Ga3Sb17 (Cm, monoclinic) by HSE06 → calculated band gap 0.0 eV
Tb2Sc2SnSiO (C2/m, monoclinic) by r2SCAN (remark: 4f moments left out; the magnetic order is undecided) → maximum local moment m_max 0.18 Bohr magnetons, magnetisation μ0M 0.12 T, magnitude of the spin polarization at the Fermi level 10 %, energy change from FM to the most stable non-FM ordering 4 meV per magnetic atom
CaN9 (I422, tetragonal) by r2SCAN → mass density 1.43 g/cm³, decomposition energy (negative if stable) 47 meV per atom, cohesive energy of the solid 4.68 eV/atom, D(EF) 0.42 per eV per atom
Ag47RhS24 (Amm2, orthorhombic) by r2SCANh → mass density 6.66 g/cm³
Mg8Hg7RuSe8S8 (Cm) by r2SCAN+rVV10 → mass density 5.29 g/cm³, cohesive energy of the solid 3.09 eV/atom
Cs2PtZn (P-3m1) by r2SCAN+rVV10 → modulus of elasticity in shear 8 GPa, E 21 GPa
La7O8Te2 (I4/mmm, tetragonal) by r2SCAN+D4 → mass density 5.74 g/cm³, decomposition energy (negative if stable) 106 meV per atom, D(EF) 0.08 per eV per atom
CuInHfS3 (Cmcm, orthorhombic) by r2SCAN → mean atomic volume 21 Å³ per atom
CaCdBe2F8 (I-4m2, tetragonal) by r2SCAN → formation energy from the elements -3.5 eV/atom
Sc5Os4In (P4/m, tetragonal), (210) face by r2SCAN → surface energy γ 2.1 J/m2
CsPrTe2 (R-3m, rhombohedral) by r2SCAN+rVV10 → electron effective mass 0.48 mₑ
CsRb(SH)(SeH) (Pm, monoclinic), (010) face by r2SCAN+rVV10 (remark: perhaps lowered by a distortion) → surface energy γ 0.2 J/m2
tungsten dinitride (Fd-3m, cubic) by r2SCAN+rVV10 → mean atomic volume 26 Å³ per atom; vs experimental value: WN2 (R-3m): volume = 13.18 Å³/atom (diffraction)
La12CoNi9Ir2Al12 (Pm, monoclinic) by r2SCAN+rVV10 → formation energy from the elements -0.5 eV/atom
CaCu2Se2 (P-3m1, trigonal) by r2SCAN → net magnetic moment μ 0.0 μB/atom
Cu2Ga3Al3TeS9 (P1, triclinic) by derived from HSE06, and from the study of doping limits (r2SCAN, against HSE06's band edges) → Fermi energy range ΔEF between the two doping limits 0.56 eV